GeSi₅ (C2/m, No. 12), uniaxial [001] strain of -1.5%, laterally clamped by PBEsol -> mean nearest-neighbor separation 2.347 angstrom, shortest Ge–neighbor distance in the first coordination shell 2.384 angstrom, d_max from Ge to its first coordination shell 2.436 angstrom
ordered Ga₀.₇₅Al₀.₂₅As (Amm2, No. 38), uniaxial strain ε = -4.5% along [001] by PBEsol -> theoretical min. direct gap 0.338 eV [measured: Ga0.75Al0.25As (alloy, F-43m): band gap 1.81 eV (film, 300 K, direct, reflectivity)]
Sr₂MoMnO₆ (P4/mmm, No. 123) by PET-OMat-S (machine-learned potential) -> G_VRH 71.25 GPa, Young's modulus (Voigt–Reuss–Hill average) 180.1 GPa, C11 253.6 GPa, C12 65.66 GPa, C13 82.91 GPa, C33 182.2 GPa
ordered Si₀.₅Sn₀.₅ (P3m1, No. 156) by r²SCAN -> V/N 27.1 Å3/atom
ordered Si₀.₅Ge₀.₅ (P6₃mc, No. 186), initial symmetry P63mc by PET-MAD-S 1.6 (machine-learned potential) -> heat of formation 0.02 eV per atom
LaAl₃C₃ (P6₃/mmc, No. 194), biaxial ε∥ = -1.2%, (0001) plane by SevenNet-0 (machine-learned potential) -> V/N 13.2 Å3/atom
Sc5PtSb3 (P63/mcm) by WC -> electronic density of states near the Fermi level (within about 0.4 eV) 0.930 states/eV per atom
Ca₂BiTaO₆ (Pmm2, No. 25) by rVV10 -> me* 2.25 mₑ
ordered Ga₁.₅Al₀.₅O₃ (R3, No. 146) by revPBE -> theoretical min. direct gap 3.613 eV [measured: Ga1.5Al0.5O3 (alloy, monoclinic beta, C2/m): band gap 5.15 eV (film, XPS energy loss onset)]
InGa₂Al₃P₆ (Pm, No. 6) by PBEsol -> shortest Ga–neighbor distance in the first coordination shell 2.352 angstrom, d_max from Ga to its first coordination shell 2.377 angstrom
A15 Nb3Al (Pm-3n) by AM05 -> electronic density of states near the Fermi level (within about 0.2 eV) 1.470 states/eV per atom
InS (R3m) by PET-OMat-S+D3(BJ) (machine-learned potential) -> G_VRH 17.60 GPa, Young's modulus (Voigt–Reuss–Hill average) 43.90 GPa, C11 73.29 GPa, C12 19.04 GPa, C13 12.21 GPa, C33 40.02 GPa
ordered HfS₁.₅Te₀.₅ (P3m1, No. 156) by rVV10 -> V/N 24.5 Å3/atom
CoNiGeSi (P2₁/m, No. 11) by revPBE -> V/N 12.9 Å3/atom
ReRu (P3m1, No. 156) by MACE-MPA-0 (machine-learned potential) -> V/N 14.5 Å3/atom
ZrTiS4 (Pmmn) by LDA (remark: doubtful: it relaxed to a cell whose proportions differ from the given one's by over 8%) -> theoretical E_gap 0.38 eV
TeSe₃ (P4/mmm, No. 123), uniaxial strain ε = -0.8% along [001] by r²SCAN -> a-axis lattice constant 5.793 angstrom, c-axis lattice parameter 2.947 angstrom, ρ_calc 6.119 g/cm³, mean nearest-neighbor separation 2.897 angstrom, shortest Se–neighbor distance in the first coordination shell 2.897 angstrom, d_max from Se to its first coordination shell 2.947 angstrom
La₂Hg (P6₃/mmc, No. 194) by PET-OMAD-S (machine-learned potential) (remark: doubtful: it relaxed to a cell whose proportions differ from the given one's by over 8%) -> lowest q = 0 optical phonon frequency ν_opt (minus sign if imaginary) -33.00 cm⁻¹
ordered ScIn₁.₅Ga₁.₅O₆ (R3, No. 146) by PBEsol -> me* 0.28 mₑ
YSc2In2N5 (R3m), -3% biaxial strain in the (0001) plane by PET-MAD-S 1.6 (machine-learned potential) -> V/N 11.9 Å3/atom
Co₃Pt₃Al₂ (Fmmm, No. 69), antiferromagnetic order between adjacent (001) planes by LDA -> net magnetization 0.00 Bohr magnetons per atom
LaSb₂ (Cmce, No. 64), biaxial ε∥ = -2.4%, (001) plane by PBEsol (remark: doubtful) -> electronic density of states near the Fermi level (within about 0.4 eV) 0.346 states/eV per atom, strain energy 11.54 meV/atom
ordered PbSe₀.₅Te₀.₅ (P4/mmm, No. 123), uniaxial strain ε = +1.5% along [110] by PET-OMAD-S (machine-learned potential) -> lowest q = 0 optical phonon frequency ν_opt (minus sign if imaginary) -46.07 cm⁻¹
Zr2P2ClBr, sheet, -1% biaxial strain in its plane by PBEsol (remark: doubtful) -> work function 4.04 eV
CuAsCl₄ (C2/m, No. 12) by LDA -> theoretical min. direct gap 0.274 eV
Pd2Ni2GeSi3 (Pm) by r²SCAN -> electronic density of states near the Fermi level (within about 0.2 eV) 0.267 states/eV per atom
Co3PtSi8 (Pmmm) by GFN1-xTB (tight binding) (remark: without LO-TO splitting) -> highest optical phonon frequency at Γ 404 cm⁻¹
BaLaCo₂O₆ (P4/mmm, No. 123), biaxial ε∥ = +2%, (001) plane by MACE-MPA-0 (machine-learned potential) -> V/N 12.4 Å3/atom
Mg3SeTe2 (P63mc) by SevenNet-l3i5 (machine-learned potential) -> V/N 31.8 Å3/atom
MnZnSe2 (P3m1) by PBEsol -> a-axis lattice constant 4.042 angstrom, c-axis lattice parameter 6.642 angstrom, ρ_calc 4.918 g/cm³, mean nearest-neighbor separation 2.462 angstrom, shortest Se–neighbor distance in the first coordination shell 2.442 angstrom, d_max from Se to its first coordination shell 2.502 angstrom [measured: Zn0.5Mn0.5Se (alloy, wurtzite, P63mc): density 4.7869 g/cm³ (X-ray density, X-ray diffraction)]
ScGaAl6N8 (C2/m), +0.75% biaxial strain in the (100) plane by PBEsol -> me* 0.65 mₑ
HgAlO₂ (R3̄m, No. 166) by rSCAN -> theoretical E_gap 0.00 eV